formula; symmetry; case; method; remark; result; lab value
AlIn3Ga4As8; R3m; -; DFT (PBE); doubtful: it includes the strain energy of another functional's geometry; formation enthalpy -0.29 eV atom⁻¹; -
MnCoS2; R-3m; -; MACE-MPA-0 (machine-learned potential); -; volume per atom 14.8 Å³/atom; -
Na4PBr; R-3m; S_Br defect, 1/4 substitution; PBE0; doubtful; "computed largest energy gap near the Fermi level 0.911 eV; total spin moment per cell 0.000 Bohr magnetons; largest single-site spin moment (m_max) 0.000 Bohr magnetons"; -
GaAlAsSb; Pm; As_Sb^{0} defect (site 3 of 4), supercell size: 32 atoms, reference: pure elements; DFT (PBEsol); -; E_f -0.34 eV; -
monoclinic ZnWO4 (001); -; 5.0 Å slab; DFT (PBE); -; ionisation energy 7.83 eV; -
W3MoSi8; Immm; -; DFT (PBEsol); -; density of states N(E) averaged over approximately EF ± 0.4 eV 0.132 states/eV per atom; -
GeSi2N4; P2_1/m; Al_Si defect (site 2 of 2), 1/8 substitution; AM05; doubtful: the moment doesn't fit the electron count, so bands are partly filled on this k-mesh; "total spin moment per cell 0.657 Bohr magnetons; largest single-site spin moment (m_max) 0.200 Bohr magnetons"; -
ordered Hf0.25Ti0.75O2; P-4m2; -; DFT (PBE); doubtful; c-axis lattice parameter 10.52 angstrom; -
BiS2 (001); C2/m; 13.2 Å slab; r2SCAN meta-GGA; -; computed VBM–CBM gap 1.49 eV; bulk BiS2 (C2/m): optical gap 1.1 eV (at an unstated temperature, by UV-Vis-NIR spectroscopy)
Na2MnCl4 (010); Pbam; 17.6 Å slab; DFT (PBEsol); -; electron affinity (EA) 3.34 eV; -
BaIn4; I4/mmm; (100) surface, 4.9 Å film; DFT (PBE); doubtful: it includes the strain energy of another functional's geometry; surface energy per unit area 0.46 J/m²; -
Sb4Se3Te3; -; Cl substituting for Te (site 3 of 3) in a sheet, 1 in 6; r2SCAN meta-GGA; doubtful; vacuum work function 4.41 eV; -
Ag2CuAl; Cm; -; r2SCAN meta-GGA; -; "cell length a 9.526 angstrom; lattice constant b 2.964 angstrom; c-axis lattice parameter 4.561 angstrom; ρ 8.404 g/cm^3; average distance from each atom to its closest neighbor 2.612 angstrom; lattice parameter β (conventional cell) 110.0 degrees"; -
ordered W0.5Mo0.5Se2; Pmmn; 2D form, 3L; PBE+D3(BJ); -; computed VBM–CBM gap 0.99 eV; W0.5Mo0.5Se2 (monolayer, P63/mmc): optical gap 1.57 eV (monolayer, 300 K, photoluminescence)
Mg2CdZnO4; P3m1; (11-20) surface, 8.2 Å film; DFT (PBE); -; ionisation energy 5.57 eV; -
scheelite-type PbWO4 (001); I4_1/a; 8.7 Å slab; HSE06@PBE; -; electron affinity (EA) 3.34 eV; -
MgZnO2; P3m1; (11-20) surface, 9.8 Å film; HSE06 hybrid DFT; -; ionisation energy 6.91 eV; -
ordered Cd0.5Mg0.5Te; P3m1; In_Cd defect, 25% In-doped; DFT (PBE); -; "cell length a 4.680 angstrom; c-axis lattice parameter 7.636 angstrom; mean distance between the dopant and its 4 nearest neighbours 2.989 angstrom; ΔV_atom/V_atom 2.368 %"; -
Cd2Zn2Se3S; Fmm2; -; Stillinger-Weber (force field); -; "S-wave velocity of the polycrystalline material 2.478 km s⁻¹; Debye temperature from elastic constants 283.6 K"; -
RbCd4As3; R-3m; V_Cd^{0} defect (3-fold site), 32-site supercell; WC; -; density of states N(E) averaged over approximately EF ± 0.4 eV 0.231 states/eV per atom; -
GaPb2Sn2 (100); P2/c; 6.1 Å slab; DFT (PBEsol); doubtful; density of states N(E) averaged over approximately EF ± 0.2 eV 0.326 states/eV per atom; -
Au; -; In_Au defect, 6.25% In-doped; DFT-LDA; -; "cell length a 4.061 angstrom; mean distance between the dopant and its 12 nearest neighbours 2.875 angstrom; ΔV_atom/V_atom 1.163 %"; -
BN; Fmm2; 2D form, 3L; DFT (PBE); -; ionisation energy 5.71 eV; -
rutile VO2 (001); -; 5.7 Å slab; DFT (PBE); -; surface energy per unit area 0.97 J/m²; -